First-principles data

Compound	Symmetry	Method	Result	observed
SrHfO3	Imma	HSE06@PBE	theoretical smallest direct gap 5.874 eV	SrHfO3 (Pnma): band gap 6.1 eV (film, spectroscopic ellipsometry)
ZnCd₂CaO₄	P3m1	PBEsol	volume 15.3 Å³ per atom	-